Simulation summary

HSE06 run on MgAs2O4 (space group P42/mbc, tetragonal) finished: calculated E_gap = 4.17 eV
GW (G0W0@r2SCAN) run on indium monosulfide (space group R3m, rhombohedral), start: r²SCAN finished: calculated E_gap = 1.99 eV; vs observed: InS (Pnnm): band gap = 1.9 eV (single crystal, 300 K, optical measurements)
G0W0 with spin-orbit coupling run on BiScO4 (space group P2/c) finished: calculated E_gap = 2.98 eV
HSE06 run on ClO3F (space group R3m) finished: calculated E_gap = 6.76 eV